DFT results

1. tetragonal GeSb₂S₄ in I4̄m2, #119: MACE-MPA-0 (machine-learned potential) volume 23.4 Å³ per atom
2. orthorhombic CaZrRh₂In₁₀ in Pmmm, #47: PET-MAD-S 1.6 (machine-learned potential) shear modulus (Hill average) 33.49 GPa, Young's modulus (Hill average) 86.25 GPa
3. rhombohedral ZrRuN₂ in R3̄m, #166, uniaxially strained by -3% along [112̄0]: LDA (VWN) calculated smallest direct gap 0.602 eV
4. hexagonal Mo₃ReS₈ in P6̄m2, #187, -2.4% equibiaxial strain in (0001): GFN1-xTB (tight binding) (remark: doubtful: it relaxed to a cell whose proportions differ from the given one's by over 8%) density of states within about 0.4 eV of the Fermi level 0.232 states/eV per atom, energy relative to the unstrained cell 12.79 meV/atom, mean in-plane stress, positive in tension -4.913 GPa
5. monoclinic HfTi₂C₃ in C2/m, #12: PET-MAD-S 1.6 (machine-learned potential) volume 11.0 Å³ per atom
6. Ta3SbO10 in Pmm2, -1.2% uniaxial strain along [001]: PET-OMAD-S (machine-learned potential) volume 13.7 Å³ per atom
7. Pd3AlPb2I2 in Imm2: rev-vdW-DF2 energy of formation -0.33 eV per atom
8. cubic K₃BiO₃ in P2₁3, #198, -0.75% equibiaxial strain in (111): PET-OMAD-S+D3(BJ) (machine-learned potential) energy relative to the unstrained cell 0.245 meV/atom, mean in-plane stress, positive in tension -0.277 GPa
9. monoclinic ordered Ge₀.₅Si₂.₅N₄ in Pm, #6, -0.75% equibiaxial strain in (001): GFN1-xTB (tight binding) calculated band gap 3.97 eV
10. Y2Sc2GaN5 in R3m: DFT-LDA mean electron mass 0.28 electron masses
11. body-centered cubic Ni: DFT (PBE) (remark: doubtful) density of states within about 0.2 eV of the Fermi level 1.641 states/eV per atom
12. monoclinic InGaAlP₃ in Cm, #8, P = 2 GPa: GFN1-xTB (tight binding) volume 22.5 Å³ per atom
13. monoclinic CoZn₅O₆ in Cm, #8: HSE06 hybrid DFT (remark: not the ground state) largest spin moment on one atom 2.514 μB
14. trigonal ordered Si₀.₅Ge₀.₅ in P3m1, #156, P = 1 GPa: Tersoff (force field) (remark: without LO-TO splitting) top optical phonon 523 cm⁻¹ [experiment: Si0.5Ge0.5 (diamond-type random alloy, Fd-3m): highest zone-centre phonon 490 cm⁻¹ (film, 300 K, Raman scattering)]
15. alpha-ThSi2-type LaSi2 in I41/amd: r2SCAN meta-GGA volume 21.8 Å³ per atom
16. tetragonal TeSe₃ in P4/mmm, #123, uniaxially strained by +1.6% along [001]: r2SCAN meta-GGA lattice constant a 5.757 Å, lattice constant c 3.018 Å, density 6.050 g/cm³, mean distance to the nearest neighbour 2.879 Å, shortest distance from Se to its first shell of neighbours 2.879 Å, longest distance from Se to its first shell of neighbours 3.018 Å
17. monoclinic MgZn₆O₇ in C2/m, #12, +2.4% strain along [010], no Poisson relaxation: r2SCAN meta-GGA mean electron mass 0.23 electron masses
18. perovskite-type RbNbO₃ in Amm2, #38: revPBE calculated band gap 2.23 eV
19. monoclinic ordered Na₀.₇₅Li₀.₂₅NbO₃ in C2, #5, -0.75% equibiaxial strain in (001): DFT (PBEsol) (remark: doubtful) mean electron mass 3.19 electron masses
20. hcp Ru in P6₃/mmc, #194, P = 8 GPa: GFN1-xTB (tight binding) volume 13.6 Å³ per atom [experiment: Ru (P63/mmc) at ambient pressure: volume 13.55 Å³/atom (diffraction)]
21. tetragonal ordered BaZr₀.₅Ti₀.₅O₃ in P4/mmm, #123, -1% equibiaxial strain in (001): rigid-ion Morse (force field) volume 13.6 Å³ per atom
22. HfPtSn in F-43m: DFT-LDA volume 20.5 Å³ per atom [experiment: volume 20.94 Å³/atom (diffraction)]
23. VSnS₄, 2D form, in-plane ε_xx = ε_yy = -0.75%: DFT (PBEsol) mean distance to the nearest neighbour 2.391 Å, height between the outermost atoms 2.891 Å, shortest distance from S to its first shell of neighbours 2.349 Å, longest distance from S to its first shell of neighbours 2.570 Å
24. monoclinic Mn₅FeO₈ in Cm, #8: PBE+U largest spin moment on one atom 4.570 μB
25. rhombohedral NiO in R3̄m, #166, biaxially strained by +3% in the (0001) plane, cell otherwise fixed: BLYP largest spin moment on one atom 1.363 μB [experiment: unstrained NiO (rhombohedral, R-3m): ordered moment 2 μB (for Ni, neutron diffraction)]
26. tetragonal BaMn₂Bi₂ in I4/mmm, #139: DFT (PBEsol) volume 27.3 Å³ per atom
27. KBiHf2O6 in Amm2, +0.8% biaxial strain in the (001) plane: DFT (PBE) (remark: doubtful) mean electron mass 1.14 electron masses
28. tetragonal MgSnO₃ in I4/mcm, #140: DFT-LDA volume 11.8 Å³ per atom
29. TiNiAl2 in Fm-3m, at 4.5 GPa: RPBE (remark: doubtful) largest spin moment on one atom 0.895 μB
30. V3Co2Ni2C7 in Cmcm: DFT (PBE) lattice constant a 3.587 Å, lattice constant b 17.01 Å, lattice constant c 7.829 Å
31. hexagonal SiP₂O₇ in P6₃/m, #176: MACE-MPA-0 (machine-learned potential) volume 12.0 Å³ per atom [experiment: SiP2O7 (P21/c): volume 11.01 Å³/atom (diffraction)]
32. cubic Ge₅C₃ in P4̄3m, #215: DFT (PBEsol) volume 14.3 Å³ per atom